DFT results

orthorhombic tin monoselenide [Pnma, #62] by revPBE+D3 => unit-cell parameter a 11.401 Å, cell length b 4.152 Å, c-axis length 4.320 Å; vs experimental value: a = 11.518, b = 4.162, c = 4.444 Å (orthorhombic Pnma layered, 295 K, Pnma setting, X-ray diffraction, on the paper's own axes)
OsTe2 [Pa-3], on the r2SCAN structure by GLLB-SC => calculated direct band gap 0.60 eV
LiBa4Ga5Se12 [P-42_1c, #114] by rVV10 => unit-cell parameter a 13.828 Å, c-axis length 6.599 Å; vs experimental value: a = 13.591, c = 6.515 Å (93 K, diffraction)
AlB2-type LuB2 [P6/mmm] by r²SCANh => ΔH_f -0.76 eV atom⁻¹
rutile-type nickel(II) fluoride by PBE+D3 (remark: D3 may have made this false; in its own antiferromagnetic order) => total magnetic moment per atom 0.00 μB/atom
sulvanite copper niobium sulfide by BLYP => calculated band gap 1.63 eV
EuIrGe3 [I4mm] by BLYP => volume 21.5 A^3/atom
corundum-type vanadium(III) oxide [R-3c, #167] by r²SCAN+D3 => volume 9.8 A^3/atom; vs experimental value: volume = 9.88 Å³/atom (diffraction)